PBE gives PrVSb3 (space group Pbcm) a volume of 25 Å³/atom.

PBE+D4 predicts that ordered In0.5Ga0.5S (space group P-6m2) has a volume of 24 Å³/atom.

CHGNet 0.3.0 (machine-learned potential) predicts that rhombohedral perovskite KNbO3 has a volume of 14 Å³/atom. As measured, KNbO3 (P4mm) has a volume of 12.98 Å³/atom (diffraction).

LDA gives ordered LaGa0.5Al0.5O3 (space group P4/mmm) a volume of 11 Å³/atom.

PBE predicts that ordered SrTi0.5Hf0.5O3 (space group Amm2) has a volume of 13 Å³/atom.

PBE predicts that InTlBi2 (space group P3m1) has a volume of 41 Å³/atom.

r2SCAN gives L10 TiGa a volume of 15 Å³/atom.

r2SCAN gives TaTi3Si4 (space group Pmmm) (under biaxial strain of +1.6% in the (001) plane) a volume of 15 Å³/atom.

PBE+SOC predicts that YLuAl2O6 (space group I-42m) has a volume of 10 Å³/atom.

LDA gives Ni3Zn (space group Pm-3m) a volume of 11 Å³/atom.

MACE-MPA-0 (machine-learned potential) gives orthorhombic CaCl2 (space group Pnnm) (-1% biaxial strain in the (100) plane) a volume of 29 Å³/atom. Measurements on unstrained CaCl2 (Pnnm) find a volume of 28.09 Å³/atom (diffraction).

PET-OMat-S (machine-learned potential) predicts that NaSbTe2 (space group P4/mmm) has a volume of 31 Å³/atom.